Computed values

Compound	Space group	Case	Theory	Remark	Result	measured
ordered Si2.5Ge0.5C2	I-4	-	HSE06@PBE	-	computed smallest direct gap 1.805 eV	-
B1 indium nitride	-	-	PW91	-	volume per atom 13 A^3/atom	InN (P63mc): volume 15.39 Å³/atom (diffraction)
Zn4S3Se	Pm	-	PBEsol	-	computed bandgap energy 1.8 eV	-
W2NbCN2	P3m1	-	PET-OMat-S (machine-learned potential)	-	E_f -0.5 eV/atom	-
Ti2N2O	Cmc2_1	-3% biaxial strain in the (100) plane	r2SCAN	-	longest center-to-vertex distance in the N coordination polyhedron 1.912 Å	-
CsNa2CuSe2	P4mm	-	PET-MAD-S 1.6+D3(BJ) (machine-learned potential)	-	softest optical mode frequency at q = 0 (negative if unstable) -52.74 cm^-1	-
Sc5Y2N7	R-3m	-	PBEsol	-	volume per atom 12 A^3/atom	-
W3Nb	Pm-3m	-	r2SCAN	-	volume per atom 17 A^3/atom	-
ordered Cu2Sb0.5As0.5	P4mm	-	LDA	doubtful: it includes the strain energy of another functional's geometry	E_f 0.0 eV/atom	-
L12 yttrium trialuminide	-	-	PBEsol	-	D(E) averaged from about 0.2 eV below to about 0.2 eV above EF 0.308 states/eV per atom; mean Fermi speed 7.879 10⁵ m/s; G_Hill 65.45 GPa; Hill Young's modulus EH 154.8 GPa; C11 164.7 GPa; C12 39.46 GPa	-
ordered Sc0.8Al0.2N	R-3m	+1.8% shear strain between [11-20] and [0001]	PBEsol	-	avg. NN distance rNN 2.171 Å; shortest N–X distance (X in the first shell) 2.095 Å; longest center-to-vertex distance in the N coordination polyhedron 2.233 Å	-
ZnLa6SiC2	P4/mmm	-	PBE+D3	-	E_f -0.1 eV/atom	-
B4P2AsSb	Pmm2	-	PBEsol	-	CBM effective mass 0.30 m₀	-
ordered In0.2Ga0.4Al0.4P	Imm2	-1.2% biaxial strain in the (010) plane	LDA	-	longest center-to-vertex distance in the Al coordination polyhedron 2.354 Å; perpendicular strain ε⊥ along the (010) normal 0.809 %	-
Al2CoRu	Fm-3m	-	PBE	-	E_f -0.6 eV/atom	-
Sc3AlN4	R-3m	-	PET-OMat-S (machine-learned potential)	-	E_f -1.7 eV/atom	-
FePtNi6	P4/mmm	+1.5% uniaxial strain along [001]	SevenNet-0 (machine-learned potential)	-	strain energy 0.651 meV/atom; uniaxial stress (+ tensile, − compressive) 1.253 GPa	-
Al4NiAu	Cccm	-	PBEsol	-	volume per atom 15 A^3/atom	-
SnZrSe4	P2/m	+3% biaxial strain in the (100) plane, other dimensions held	PBE+D3(BJ)	-	avg. NN distance rNN 2.725 Å; shortest Se–X distance (X in the first shell) 2.708 Å; longest center-to-vertex distance in the Se coordination polyhedron 2.832 Å	-
CuLi4AsF3	P6/mmm	-	MACE-MPA-0 (machine-learned potential)	-	volume per atom 14 A^3/atom	-
body-centered cubic niobium	-	-	PBEsol	-	D(E) averaged from about 0.2 eV below to about 0.2 eV above EF 1.488 states/eV per atom; mean Fermi speed 5.719 10⁵ m/s; melting point 2627 K	melting point 2468 °C, or 2741 K (bcc, polycrystal, reactor grade, unalloyed)
HgBi2	P6/mmm	-	PBE	-	volume per atom 31 A^3/atom	-
ReMo3S8	Imm2	-	r²SCAN+rVV10	-	D(E) averaged from about 0.4 eV below to about 0.4 eV above EF 0.230 states/eV per atom	-
Al2In4N5P	P3m1	-	r2SCAN	-	E_f -0.4 eV/atom	-